Simulation summary

The (11-20) surface of CeNiAs in P63/mmc (4.0 Å film) was studied in PBEsol, where its work function φ equals 3.66 eV.
Within optB88-vdW, a sheet of TiSSe in P3m1 (2 layers) is found to have a D(E) averaged from about 0.2 eV below to about 0.2 eV above E$_F$ of 0.238 states/eV per atom.
Within optB88-vdW, SnSb$_2$Te$_4$ in R-3m is found to have a calculated maximum bandgap in the neighbourhood of the Fermi energy of 0.295 eV and a calculated energy of the lowest unoccupied state relative to the highest occupied state of 0.295 eV.
a Zn$_3$STe$_2$(11-20) slab in P3m1 (4.1 Å film) was studied in MACE-MPA-0 (machine-learned potential), where its γ$_{surf}$ equals 0.14 J m⁻².
Within optB86b-vdW, Ir$_3$RuRh$_6$Ni$_2$Al$_{12}$ in Fmm2 (remark: doubtful: it includes the strain energy of another functional's geometry) is found to have an energy relative to the composition-weighted average of Ru$_2$Rh$_3$NiAl$_6$ and Ir$_2$Rh$_3$NiAl$_6$ in their Pmmm forms of -8.673 meV per atom.
a L10 PdPt(101) slab (13.5 Å film) was studied in r2SCAN+D3(BJ)-ATM, where its D(E) averaged from about 0.2 eV below to about 0.2 eV above E$_F$ equals 1.815 states/eV per atom.
A nickel dopant on a silicon site (NiSi) (site 1 of 5) in W$_4$GeSi$_7$ in Amm2 (1 in 21) was studied in PBEsol, where its D(E) averaged from about 0.4 eV below to about 0.4 eV above E$_F$ equals 0.296 states/eV per atom.
Within PBEsol, an Au$_5$CuSn$_6$(10-10) slab in P-3m1 (3.7 Å film) is found to have a D(E) averaged from about 0.2 eV below to about 0.2 eV above E$_F$ of 0.598 states/eV per atom.
Within PBEsol, FeCo$_6$ in R-3 is found to have a spin polarization ratio near the Fermi energy of -49.70 % and a largest local spin magnetic moment μ$_{spin}$ of 2.475 Bohr magnetons.
A free-standing 2D crystal of TaHfS₂Se₂ in P2/m (layer count 2) was studied in PBE+D3(BJ), where its mean NN distance equals 2.529 Å, its z$_{max}$ − z$_{min}$ of the atomic positions equals 9.318 Å and its mean spacing of neighbouring layers equals 5.980 Å.
Within PBE, TaCo$_2$Al in P4/mmm is found to have a spin polarization ratio near the Fermi energy of 22.01 % and a largest local spin magnetic moment μ$_{spin}$ of 0.888 Bohr magnetons. Measurements on TaCo2Al (Fm-3m) find an ordered moment of 0.75 μB (for Co).
Within MACE-MPA-0+D3(BJ) (machine-learned potential), Hf4ZrTi3S16 in P-3m1 is found to have a shear modulus (VRH average) of 24.72 GPa, a Young's modulus E in the Hill approximation of 61.41 GPa, a C11 of 152.8 GPa, a C12 of 32.63 GPa, a C13 of 10.40 GPa and a C33 of 35.50 GPa.
A nitrogen dopant on a sulfur site (NS) (next to 3 Ti) in TiMoS$_4$ in P-6m2 (1 in 16) was studied in r2SCAN+D3(BJ), where its a-axis length equals 3.244 Å, its unit-cell parameter c equals 12.17 Å, its ⟨d$_{NN}$⟩ (dopant site, 3-fold coordination) equals 1.922 Å and its lattice volume change on a per-atom basis equals 0.033 %.
Within PBE, a neutral missing silicon atom (VSi) (next to 1 C) in Si$_3$CGe$_2$ in Cm (30-atom cell) is found to have a D(E) averaged from about 0.4 eV below to about 0.4 eV above E$_F$ of 0.189 states/eV per atom.
Within r2SCAN, a zinc-blende SiC(110) slab (12.4 Å film, hydrogen-capped) (remark: doubtful: it includes the strain energy of another functional's geometry) is found to have an E$_{surf}$ with the bulk solid and H$_2$ molecules as reference states of -0.045 J m⁻².
A neutral In vacancy in LaPt4In in I-4m2 (under +1% of biaxial strain in the (001) plane, 24-atom cell) was studied in PBEsol, where its average outward relaxation of the first-neighbor shell around the defect equals -0.020 Å and its largest displacement of a host atom equals 0.242 Å.